{"compound": "V2PdAuS4", "space_group": "P312", "system": "+0.5% uniaxial strain along [0001]", "method": "r²SCAN", "lattice parameter a [Å]": 5.477, "unit-cell edge length c [Å]": 15.13, "density [g/cm3]": 6.763, "average nearest-neighbor distance ⟨dNN⟩ [Å]": 2.324, "distance from vanadium to the closest atom in its first coordination shell [Å]": 2.328, "largest V–ligand distance in the first coordination shell [Å]": 2.342}
{"compound": "octafluoronaphthalene (C10F8)", "system": "+1.6% uniaxial strain along [010]", "method": "rVV10", "lattice parameter a [Å]": 9.048, "b [Å]": 6.147, "unit-cell edge length c [Å]": 8.621, "density [g/cm3]": 2.094, "average nearest-neighbor distance ⟨dNN⟩ [Å]": 1.358, "distance from carbon to the closest atom in its first coordination shell [Å]": 1.344}
{"compound": "K2NaTa3O9", "space_group": "P-3m1", "method": "GGA-PBEsol", "lattice parameter a [Å]": 5.625, "unit-cell edge length c [Å]": 6.885, "density [g/cm3]": 6.936, "average nearest-neighbor distance ⟨dNN⟩ [Å]": 2.151}
{"compound": "KNdO2", "space_group": "R-3m", "method": "GGA-PBEsol", "lattice parameter a [Å]": 3.557, "unit-cell edge length c [Å]": 18.50, "density [g/cm3]": 5.292, "average nearest-neighbor distance ⟨dNN⟩ [Å]": 2.475, "distance from neodymium to the closest atom in its first coordination shell [Å]": 2.364, "largest Nd–ligand distance in the first coordination shell [Å]": 2.364, "experimental value": "a = 3.59, c = 18.65 Å (α-NaFeO2 type, X-ray powder diffraction), density = 5.16 g/cm³ (α-NaFeO2 type, X-ray density)"}
{"compound": "ordered PbS0.5Se0.5", "space_group": "Pmn21", "method": "r²SCAN", "lattice parameter a [Å]": 4.295, "b [Å]": 12.18, "unit-cell edge length c [Å]": 4.318, "density [g/cm3]": 7.730, "average nearest-neighbor distance ⟨dNN⟩ [Å]": 2.971, "shortest Pb–X distance (X any atom) [Å]": 2.929}
{"compound": "barium stannate", "space_group": "R-3", "system": "at 5 GPa", "method": "HSE", "lattice parameter a [Å]": 5.628, "unit-cell edge length c [Å]": 16.86, "density [g/cm3]": 6.548, "average nearest-neighbor distance ⟨dNN⟩ [Å]": 2.148, "distance from barium to the closest atom in its first coordination shell [Å]": 2.520, "largest Ba–ligand distance in the first coordination shell [Å]": 2.798, "experimental value": "BaSnO3 (Pm-3m) at ambient pressure: density = 7.238 g/cm³"}
{"compound": "thortveitite-type indium germanate", "system": "-2.4% biaxial strain in the (100) plane", "method": "HSE", "lattice parameter a [Å]": 6.813, "b [Å]": 8.634, "unit-cell edge length c [Å]": 4.831, "density [g/cm3]": 5.809, "out-of-plane strain ε⊥ for the (100) orientation [%]": 2.332, "experimental value": "In2Ge2O7 (C2/m): a = 6.647, b = 8.773, c = 4.918 Å (300 K, X-ray diffraction, on the paper's own axes)"}
{"compound": "ordered Zr4CuAs0.5P0.5", "space_group": "P4/m", "method": "r²SCAN", "lattice parameter a [Å]": 6.522, "unit-cell edge length c [Å]": 10.84, "density [g/cm3]": 6.937, "average nearest-neighbor distance ⟨dNN⟩ [Å]": 2.757, "distance from zirconium to the closest atom in its first coordination shell [Å]": 2.768, "largest Zr–ligand distance in the first coordination shell [Å]": 3.530}